Nb4AlC3 (P6_3/mmc, No. 194) / B3LYP / volume: 13.2 Å³/atom
BaIn2O4 (P2_1/c, No. 14) / HSEsol / formation energy: -2.02 eV/atom
chalcopyrite CuAlSe2 (I-42d, No. 122) / PBE0 / theoretical least direct gap: 2.93 eV [observed: band gap = 2.6 eV]
NaLiHSiB3O8 (P2_1/c, No. 14) / r2SCAN+D4 / isotropic shear modulus: 38.3 GPa / isotropic Young's modulus: 94.4 GPa / isotropic Poisson's ratio: 0.234 / elastic constant C11: 128 GPa / elastic constant C12: 29.5 GPa / elastic constant C13: 11.7 GPa
orthorhombic PbHfO3 (Pbam, No. 55) / B3LYP / static dielectric constant: 112.0 [observed: static permittivity = 90 (powder)]
AlSb (F-43m) / PET-MAD (a learned potential that was trained on r2SCAN), at its own relaxed structure and not DFT's / volume: 29.6 Å³/atom [observed: volume = 28.86 Å³/atom (diffraction)]
Ca4LaO(BO3)3 (Cm, No. 8) / r2SCAN+D4 / elastic constant C33: 162 GPa / elastic constant C44: 33.2 GPa / elastic constant C66: 50.1 GPa
Tb3Fe5O12 (Ia-3d) / HSE06 (remark: 4f levels left out) / theoretical least direct gap: 3.32 eV
honeycomb Na2IrO3 / MS2 / spin moment of Ir: 0.46 μB [observed: ordered moment = 0.22 μB (single crystal, for Ir, single-crystal neutron diffraction)]
zero-dimensional perovskite Cs4PbBr6 (R-3c) / vdW-DF2 (remark: without LO-TO splitting) / highest zone-center phonon: 116 cm-1 [observed: Cs4PbBr6 (R-3c): highest zone-centre phonon = 126 cm⁻¹ (film, Raman spectroscopy)]
orthorhombic BiTaO4 / B3LYP (remark: of the electrons alone, at long wavelengths) / refractive index: 2.21 / birefringence: 0.0440
α-Bi2O2(SeO3) / r2SCAN+rVV10 / lattice constant a: 11.324 Å / lattice constant b: 16.244 Å / lattice constant c: 5.475 Å [observed: a = 11.425, b = 16.244, c = 5.487 Å (293 K, diffraction, on the paper's own axes)]
Ba2Cu3O4Cl2 (I4/mmm, No. 139) / optB86b-vdW / formation energy: -1.69 eV/atom
CuH (P63mc) / HSE06 / theoretical band gap: 1.52 eV
Mg4Nb2O9 (P-3c1) / revPBE / volume: 11.3 Å³/atom [observed: volume = 10.79 Å³/atom (diffraction)]
double perovskite Ba2MgWO6 (Fm-3m) / vdW-DF2 / lattice constant a: 8.300 Å [observed: a = 8.099 Å (powder X-ray diffraction)]
HoPt3 (Pm-3m, No. 221) / RPBE / lattice constant a: 4.139 Å [observed: a = 4.064 Å (X-ray powder diffraction)]
YbB6 (Pm-3m, No. 221) / optB86b-vdW / theoretical band gap: 0.00 eV [observed: band gap = 0.32 eV (cubic hexaboride (CsCl-type arrangement), single crystal, 30 K, ARPES with K-dosing and non-parabolic dispersion fits)]
Ni2Si (Pnma) / revPBE / isotropic shear modulus: 58.9 GPa / isotropic Young's modulus: 159 GPa / isotropic Poisson's ratio: 0.353 / elastic constant C11: 200 GPa / elastic constant C12: 142 GPa / elastic constant C13: 136 GPa [observed: Young's modulus = 160.88 GPa]
TlAsSe2 (P2_1/c, No. 14) / PBE / formation energy: -0.25 eV/atom
NaCl-type SrSe / B3LYP / theoretical least direct gap: 4.17 eV [observed: smallest direct gap = 4.47 eV (NaCl structure, 2 K, at X)]
zinc blende GaN (F-43m, No. 216) / r2SCAN+D3 / volume: 11.3 Å³/atom [observed: GaN (P63mc): volume = 11.52 Å³/atom (diffraction)]
alpha-CsCl (Pm-3m, No. 221), r2SCAN-D4 optimized structure / r2SCAN / electronic permittivity: 2.72 [observed: electronic permittivity = 2.62 (optical frequencies)]
inverse spinel NiFe2O4 (Imma, No. 74) / rev-vdW-DF2 / volume: 10.1 Å³/atom
corundum-type Cr2O3 / PBE+D3 (remark: without LO-TO splitting) / highest zone-center phonon: 635 cm-1
Rb2CuCl4 (Cmce, No. 64) / PBE0 / bulk modulus: 14 GPa
La3S4 (I-43d) / r2SCAN+D4 / bulk modulus: 82 GPa [observed: bulk modulus = 71.3 GPa (experimental value quoted in Table 1)]
zinc blende InAs (F-43m, No. 216) / r2SCAN / TO phonon at Γ: 210 cm⁻¹ [observed: zone-centre TO phonon = 218 cm⁻¹ (300 K, Raman)]
Rb3Nb2AsSe11 (Cc, No. 9), geometry optimized at the r²SCAN+rVV10 level / G0W0 and the Bethe-Salpeter equation, for the lowest exciton, which may be dark or indirect (remark: estimated for the indirect exciton, with the direct one at 1.88 eV) / theoretical optical gap: 1.83 eV
SmPd2Al3 (P6/mmm, No. 191) / HSE06+D3 / lattice constant a: 5.331 Å / lattice constant c: 4.142 Å [observed: a = 5.413, c = 4.2 Å (diffraction)]
CoPt3 (Pm-3m) / BLYP / isotropic shear modulus: 65.2 GPa / isotropic Young's modulus: 175 GPa / isotropic Poisson's ratio: 0.346 / elastic constant C11: 259 GPa / elastic constant C12: 155 GPa / elastic constant C13: 155 GPa [observed: C11 = 297 GPa (L12 ordered (Cu3Au type), single crystal, 300 K, inelastic neutron scattering)]
BaB6 (Pm-3m, No. 221) / HSEsol / elastic constant C33: 416 GPa / elastic constant C44: 115 GPa / elastic constant C66: 115 GPa